Computed values

AuPS4 (I-4); DFT-r2SCAN; cell volume per atom 22.9 Å3/atom; vs experimental value: AuPS4 (P-1): volume = 26.50 Å³/atom (diffraction)